{"formula": "rhombohedral BaTiO3", "case": "(0001) in-plane biaxial strain of +1%", "xc": "MACE-MPA-0 (machine-learned potential)", "volume [Å³ per atom]": 14, "observed": "unstrained BaTiO3 (R3m): volume = 12.83 Å³/atom (diffraction)"}